* Na2Nb4O11 (P1): r²SCAN volume 12 Å³ per atom [experimental value: Na2Nb4O11 (C2/c): volume 12.01 Å³/atom (diffraction)]
* Ba(BF4)2 (barium tetrafluoroborate) (C2/m): GGA-PBE energy of formation -3.2 eV per atom